Ca2HgF6 (Immm), -2.4% biaxial strain in the (001) plane / DD-RSH-CAM / calculated minimum direct energy gap 8.519 eV
HfSnS2Te2 (P3m1), +2% uniaxial strain along [11-20] / HISS / D(E) averaged from about 0.2 eV below to about 0.2 eV above EF 0.081 states/eV per atom
B6P5N (No. 189) / rVV10 / directionally averaged hole effective mass (harmonic mean) 0.221 m_e / maximum phonon frequency at Γ (simulation cell) 1070 1/cm
Al2Ga3N2P3 (No. 119) / r²SCAN (remark: without LO-TO splitting) / highest Γ-point phonon frequency 584 1/cm
Pb3HgS4 (P4/mmm) / HISS / lowest optical-branch frequency at the BZ center (negative for an imaginary mode) -70.01 1/cm
BSi2As (I-42d), at 3 GPa / HSE06 (remark: without LO-TO splitting) / highest Γ-point phonon frequency 795 1/cm
SnZnRhRu (No. 216) / PET-OMat-S (machine-learned potential) / lowest optical-branch frequency at the BZ center (negative for an imaginary mode) 161.1 1/cm
BiLaLi2Se3S (No. 6) / PBEsol / atomic volume 23.5 Å^3/atom
AgCuCl2 (No. 115) / PBEsol / directionally averaged hole effective mass (harmonic mean) 0.549 m_e / VRH shear modulus G 4.53 GPa / VRH Young's modulus 13.17 GPa / elastic stiffness constant C11 54.70 GPa / elastic stiffness constant C12 36.85 GPa
orthorhombic PbCsBr3 (No. 62), [100] axis strained uniaxially by +2.4% / PBEsol / atomic volume 37.0 Å^3/atom; vs experiment: unstrained PbCsBr3 (Pnma): volume 39.83 Å³/atom (diffraction)
K2RuZnC6N6 (Fm-3m) / r²SCAN / atomic volume 18.5 Å^3/atom
AuTa (No. 129) / r²SCAN / D(E) averaged from about 0.2 eV below to about 0.2 eV above EF 0.992 states/eV per atom / Fermi velocity averaged over the Fermi surface 3.009 10⁵ m/s / directionally averaged bare plasma frequency 4.600 eV / unscreened plasma energy in the basal plane 5.228 eV / c-axis Drude plasma frequency 2.970 eV / direction-averaged resistivity scaling figure of merit (ρ0λ) 9.183 10⁻¹⁶ Ω m²